First-principles data

| Formula | Space group | System | Method | Remark | Theoretical Eg [eV] | measured |
|---|---|---|---|---|---|---|
| ZnOsCs2C6N6 | Fm-3m | - | TASK | - | 5.27 | - |
| NbTiSe4 | P2/m | +2% biaxial strain in the (001) plane | DFT (LDA) | - | 0.00 | - |
| Cu2TlCsBr2Cl2 | C2 | - | hybrid DFT (HSE06) | doubtful: it relaxed to a cell whose proportions differ from the given one's by over 8% | 4.24 | - |
| ZnIn2S2Se2 | P1 | at 2 GPa | HLE17 | - | 1.94 | - |
| InHf4GeN2 | P-6m2 | - | DFT (LDA) | - | 0.00 | - |
| TiTeHBr | R3m | on the lattice of ZrTeHBr | PBEsol+DMFT | - | 0.90 | - |
| ZnTe | P3m1 | - | optB86b-vdW | - | 1.15 | ZnTe (F-43m): band gap = 2.26 eV |
| Ga4AsBi3 | I-42m | on the lattice of Ga4AsSb3 | DFT (r2SCAN) | - | 0.00 | - |
| Al2IClBr4 | P1 | - | GW (G₀W₀@PBE) | - | 5.09 | - |
| Hg7S5Te2 | R3m | on the lattice of Cd7S5Te2 | HLE16 | - | 0.00 | - |
| TaTi2WC4 | R3m | - | hybrid DFT (HSE06) | - | 0.00 | - |
| CsCuS | Cmcm | +2.4% uniaxial strain along [010] | hybrid DFT (HSE06) | - | 2.69 | - |
| ZrHfCa2O6 | C2/m | - | DFT (r2SCAN) | - | 3.54 | - |
| Rh3Ca2As | R-3m | -1% biaxial strain in the (0001) plane | DFT-PBEsol | - | 0.00 | - |
| vanadium(II) selenide | P63/mmc | - | BLYP | not the ground state | 0.00 | - |
| NbWCSi | Pmm2 | - | DFT (r2SCAN) | - | 0.00 | - |
| Ni4AuPdRh2Ge4 | I4mm | +1.6% biaxial strain in the (001) plane | hybrid DFT (HSE06) | - | 0.00 | - |
| HfSH2 | I4mm | on the lattice of HfSeH2 | TASK | - | 1.74 | - |
| Cd2SbI | I-42d | - | DD-RSH-CAM | - | 1.62 | - |
| Pb2Hf | P4/nmm | on the lattice of HfSb2 | hybrid DFT (HSE06) | - | 0.00 | - |
| Bi2Zn2Ba | Fmmm | - | hybrid DFT (HSE06) | - | 0.00 | - |
| Ni6Ru3W2Mo | C2/m | - | hybrid DFT (HSE06) | - | 0.00 | - |
| SO2 | P212121 | at 4 GPa | B3LYP | - | 3.97 | - |
| GaB3Sb2As2 | Cm | +1% uniaxial strain along [010] | LC-ωPBE | - | 5.23 | - |